Calculated properties

Q: What does SevenNet-l3i5+D3(BJ) (machine-learned potential) give for InN (F-43m)?
A: The Hill shear modulus is 45.56 GPa, the Hill-averaged Young's modulus is 122.2 GPa, the elastic stiffness constant C11 is 161.4 GPa, the elastic stiffness constant C12 is 112.2 GPa, the elastic stiffness constant C44 is 68.74 GPa and the Voigt-Reuss-Hill Poisson ratio ν_VRH is 0.342.

Task: estimate the DFT (r2SCAN) result for ordered Ga0.5Al0.5N (P3m1).
Answer: theoretical largest spacing between adjacent energy levels near the Fermi level 3.266 eV and theoretical E_gap (HOMO-LUMO) 3.266 eV

Q: What does HSE06@PBE give for InGaAlP3 (Imm2)?
A: The theoretical min. direct gap is 2.150 eV.

Q: What does DFT (LDA) give for CeTe3 (Cmcm) (remark: doubtful)?
A: The total magnetic moment per atom is 0.17 Bohr magnetons per atom.

Task: estimate the PBE0@PBE result for Ge5Si(010) (Imm2) (H-terminated 6.1 Å slab).
Answer: theoretical band gap Eg 2.70 eV

Task: estimate the PW91 result for the (010) surface of GeSe2 (Fdd2) (10.1 Å film).
Answer: EA 4.83 eV

Task: estimate the DFT-PBEsol result for the (0001) surface of D019 Ti3In (P63/mmc) (4.7 Å film).
Answer: D(E) averaged from about 0.2 eV below to about 0.2 eV above EF 2.207 states/eV per atom

Q: What does DFT-PBEsol give for TiNbMo2 (Imm2)?
A: The D(E) averaged from about 0.2 eV below to about 0.2 eV above EF is 0.843 states/eV per atom and the mean Fermi velocity ⟨vF⟩ is 4.384 10⁵ m/s.

Q: What does DFT (r2SCAN) give for ordered W0.5Mo0.5(010) (Cmmm) (9.0 Å slab)?
A: The surface energy γ is 3.28 J/m^2.

Q: What does PET-MAD-S 1.6 (machine-learned potential) give for Ti4InC2Sb (P-6m2)?
A: The softest optical mode frequency at q = 0 (negative if unstable) is 69.14 cm-1.

Task: estimate the PBE0@PBE result for baddeleyite-type TaNO(001) (10.3 Å slab).
Answer: theoretical min. direct gap 3.904 eV
In the lab, bulk TaNO (P21/c) shows a smallest direct gap of 2.67 eV (powder, optical).

Q: What does DFT (LDA) give for a neutral zirconium-site vacancy in rock-salt ZrN (periodic cell with 32 atoms)?
A: The D(E) averaged from about 0.4 eV below to about 0.4 eV above EF is 0.328 states/eV per atom.

Task: estimate the DFT-PBEsol result for ordered Na0.5Li0.5NbO3 (R3).
Answer: theoretical largest spacing between adjacent energy levels near the Fermi level 3.126 eV and theoretical E_gap (HOMO-LUMO) 3.126 eV

Task: estimate the DFT (r2SCAN) result for a tungsten-for-titanium substitution in C49-TiSi2 (substituted fraction x = 1/10).
Answer: D(E) averaged from about 0.4 eV below to about 0.4 eV above EF 0.309 states/eV per atom

Task: estimate the DFT (r2SCAN) result for fluorite-type LuH2(110) (Fm-3m) (5.3 Å slab).
Answer: vacuum work function 2.21 eV

Q: What does DFT-PBEsol give for a thin (100)-oriented layer of CoCuAl (film thickness ~7 Å) (remark: doubtful)?
A: The D(E) averaged from about 0.2 eV below to about 0.2 eV above EF is 0.993 states/eV per atom.